Simulation summary

Q: What does LDA+U give for BaCoSiO$_{6}$ (P312, no. 149) (constrained to the BaIrSiO$_{6}$ lattice)?
A: The net spin moment is 0.33 μB/atom.

Q: What does PBEsol give for LaYV$_{2}$O$_{8}$ (I$\bar{4}$m2, no. 119) (under an applied pressure of 6 GPa)?
A: The static k value is 11.3.

Task: estimate the PET-OMAD-S (machine-learned potential) result for Mg$_{6}$GeO$_{8}$ (Fm$\bar{3}$m, no. 225).
Answer: longitudinal wave speed c$_{L}$ in a polycrystal 8.523 km s⁻¹, polycrystalline shear wave velocity 5.180 km s⁻¹ and θ$_{D}$ from elastic constants 792.7 K

Q: What does PET-OMAD-S (machine-learned potential) give for Ir$_{2}$CuAl (P4/mmm, no. 123)?
A: The atomic volume is 13.0 Å3/atom.

Q: What does PET-MAD-S 1.6+D3(BJ) (machine-learned potential) give for Al2TeS (C2/m)?
A: The atomic volume is 26.5 Å3/atom.

Task: estimate the HSE06 result for PdB (Cmcm, no. 63) (constrained to the NiB lattice).
Answer: electronic DOS in a window of about ±0.2 eV centered on the Fermi energy 0.146 states/eV per atom

Task: estimate the r²SCAN result for Ag4ZnCuAl2 (Cmmm) (on the lattice of Pd4ZnCuAl2).
Answer: electronic DOS in a window of about ±0.2 eV centered on the Fermi energy 0.212 states/eV per atom

Q: What does HSE06+D3(BJ) give for PbMnBr$_{2}$I$_{2}$ (C2/m, no. 12)?
A: The electron band mass is 0.51 m₀.

Task: estimate the PBEsol+DMFT result for NbAg2Au2 (Cm).
Answer: max. long-lived d moment (PM state) 0.578 Bohr magnetons, highest instantaneous on-site magnetic moment of the d electrons 1.900 Bohr magnetons and quasiparticle mass enhancement 1/Z 1.314

Q: What does PET-OMat-S (machine-learned potential) give for Li$_{3}$CaRu$_{2}$Ga$_{6}$ (R3m, no. 160)?
A: The bulk modulus B is 77 GPa.

Q: What does PET-OMat-S (machine-learned potential) give for InGa4Al2P7 (R3m)?
A: The formation energy per atom is -0.44 eV/atom.

Task: estimate the PBEsol result for Ca2PAt (R-3m).
Answer: theoretical band-gap energy 1.57 eV

Q: What does PBEsol give for Y$_{2}$HfZrN$_{2}$O$_{4}$ (C2, no. 5) (remark: without LO-TO splitting)?
A: The maximum zone-center phonon frequency (no LO-TO splitting) is 830 1/cm.

Task: estimate the PBEsol result for RbIO$_{3}$ (Pmn2$_{1}$, no. 31).
Answer: theoretical band-gap energy 2.32 eV
In the lab, RbIO3 (R3m) shows a band gap of 4.0 eV (powder).

Q: What does PBEsol give for SrMgAg5 (I-4m2)?
A: The polycrystalline shear modulus in the Voigt-Reuss-Hill approximation is 25.39 GPa, the Young's modulus E in the Hill approximation is 68.12 GPa, the elastic constant C$_{11}$ is 103.9 GPa, the elastic constant C$_{12}$ is 67.69 GPa, the elastic constant C$_{13}$ is 42.91 GPa and the elastic constant C$_{33}$ is 129.6 GPa.

Q: What does r²SCAN give for Ba$_{3}$Sr$_{3}$As$_{4}$P$_{2}$ (P$\bar{6}$2m, no. 189)?
A: The electron band mass is 0.29 m₀.

Q: What does PBEsol give for Mo$_{3}$Ta$_{2}$NbC$_{6}$ (P$\bar{3}$m1, no. 164)?
A: The bulk modulus B is 347 GPa.

Task: estimate the PBEsol+U result for SrMoAsO$_{6}$ (P312, no. 149).
Answer: atomic volume 13.4 Å3/atom

Task: estimate the HSE06 result for Zr$_{3}$NiO (Cmcm, no. 63).
Answer: atomic volume 15.9 Å3/atom

Q: What does MS1 give for CaLaIrZn (Amm2, no. 38)?
A: The formation energy per atom is -0.43 eV/atom.

Q: What does MEAM (force field) give for CoPt$_{8}$ (I4/mmm, no. 139) (under an applied pressure of 15 GPa) (remark: without LO-TO splitting)?
A: The maximum zone-center phonon frequency (no LO-TO splitting) is 209 1/cm.

Q: What does r²SCAN give for Mn$_{6}$InGaC$_{2}$ (Fm$\bar{3}$m, no. 225) (uniaxial strain ∥ [001]: -2%)?
A: The lowest optical phonon frequency at Γ (imaginary shown as negative) is 106.8 1/cm.

Q: What does LDA give for CdPbTeO$_{6}$ (P312, no. 149)?
A: The theoretical band-gap energy is 0.74 eV.

Q: What does PET-MAD-S 1.6+D3(BJ) (machine-learned potential) give for Sb$_{2}$S$_{2}$Se (R$\bar{3}$m, no. 166) (ε$_{biax}$ = -0.75% in the (0001) plane) (remark: without LO-TO splitting)?
A: The maximum zone-center phonon frequency (no LO-TO splitting) is 288 1/cm.

Task: estimate the PBEsol result for VWTiRu (F$\bar{4}$3m, no. 216).
Answer: atomic volume 14.2 Å3/atom

Task: estimate the LDA result for Cu2CdGeS2Se2 (Fmm2) (-3.6% biaxial strain in the (001) plane).
Answer: energy relative to the unstrained structure 15.22 meV per atom and mean in-plane stress (negative in compression) -3.365 GPa

Task: estimate the r²SCAN result for CsKAg2ZrS4 (P2) (+1.2% biaxial strain in the (010) plane).
Answer: longest S–X distance (X = first-shell neighbor) 2.617 Å and out-of-plane strain ε$_{⊥}$ for the (010) orientation -0.496 %

Q: What does r²SCAN give for Be2ZnCdTe4 (Pc)?
A: The atomic volume is 26.8 Å3/atom.

Q: What does r²SCAN give for Ca2RhAuN (P4/mmm)?
A: The ρλ product along [001] is 6.476 10⁻¹⁶ Ω m².

Task: estimate the PBEsol result for In$_{4}$Te$_{3}$N (Pm$\bar{3}$m, no. 221) (remark: doubtful: the cell and its end members may not have kept one structure).
Answer: formation energy referenced to the Fm$\bar{3}$m phases of InTe and InN 479.9 meV per atom

Task: estimate the GFN1-xTB (tight binding) result for PbSi$_{9}$ (Imm2, no. 44).
Answer: electronic DOS in a window of about ±0.2 eV centered on the Fermi energy 0.105 states/eV per atom

Q: What does PBEsol give for In$_{3}$Al$_{2}$P$_{4}$Sb (R3m, no. 160) (ε$_{biax}$ = +1.5% in the (0001) plane)?
A: The atomic volume is 25.4 Å3/atom.